Simulation summary

| formula | space group | case | method | remark | result | observed |
|---|---|---|---|---|---|---|
| InAlP2 | P-4m2 | (100) surface, 18.0 Å film | optB86b-vdW | - | calculated band gap 1.1 eV | Al0.5In0.5P (alloy, F-43m): smallest direct gap = 2.69 eV (film, 5 K) |
| CsAg3S2 | C2/m | (100) surface, 14.6 Å film | PET-OMAD-S+D3(BJ) (machine-learned potential) | - | surface energy 0.9 J/m² | - |
| α-quartz silicon(IV) oxide(0001) surface | - | 7.3-Å-thick slab | PBE+D3(BJ) | - | electron affinity 4.9 eV | SiO2 (amorphous): electron affinity = 0.9 eV (300 K, approximate) |
| caesium iodide | - | film with its surfaces parallel to the (110) planes, thickness ≈ 10 Å, Rb substituted for the outermost Cs | GGA-PBEsol | - | ionization potential 5.1 eV | - |
| ordered In0.5Ga0.5Sb(11-20) surface | P3m1 | 4.5-Å-thick slab | GGA-PBE | - | calculated smallest direct gap 1.288 eV | bulk In0.5Ga0.5Sb (alloy, F-43m): band gap = 0.43 eV |
| TaWS2Se2 | P-6m2 | Nb-for-Ta substitution, 1/4 substitution | PET-OMAD-S (machine-learned potential) | doubtful: it includes the strain energy of another functional's geometry | substitution energy -0.2 eV | - |
| GeSi2C2Sn(010) surface | Cm | 5.2-Å-thick slab | PET-OMAD-S (machine-learned potential) | - | surface energy 1.5 J/m² | - |
| SnSi2(11-20) surface | P3m1 | 8.3-Å-thick slab passivated with hydrogen | GGA-PBE | - | distance between the film's outermost nuclei other than H 6.439 Å; shortest distance between two atoms other than H 2.355 Å | - |
| millerite (nickel sulphide) | R3m | (11-20) face, 9.4-Å-thick slab | LDA | - | surface energy 1.1 J/m² | - |
| Pt4SSe3Te4 | P3m1 | neutral Se interstitial, 36-atom cell, from the pure elements | LDA | doubtful: it includes the strain energy of another functional's geometry | formation energy 2.4 eV | - |
| Ba3SrZr4O12 | Im-3m | - | GGA-PBE | doubtful: the cell and its end members may not have kept one structure | energy of mixing from BaZrO3 and SrZrO3 in the Pm-3m structure 0.919 meV/atom | - |
| ordered Ge2.5Si0.5N4 | I-4 | Bi-for-Ge substitution (site 2 of 2), 20% Bi doping | revPBE+D3(BJ) | - | calculated gap between filled and empty levels 0.000 eV | - |
| ordered Ge0.5Si0.5O2(110) surface | C2221 | 15.2-Å-thick slab | GGA-PBEsol | - | ionization potential 8.3 eV | - |
| MoSi | P213 | Ga-for-Si substitution, 6.25% Ga doping | r²SCAN | - | lattice constant a 4.869 Å; mean distance from the doped site to its 13 nearest neighbours 2.811 Å; change in volume per atom 0.545 % | - |
| germanium(II) telluride | - | film with its surfaces parallel to the (11-20) planes, ≈10-Å-thick layer | r²SCAN | - | ionization potential 4.9 eV | - |
| rhombohedral zinc thioindate | - | - | PBE+D3(BJ) | - | calculated band gap 0.3 eV | optical gap = 2.99 eV (from a fit that assumes a direct allowed transition, at 91 K, by optical absorption, on a single crystal) |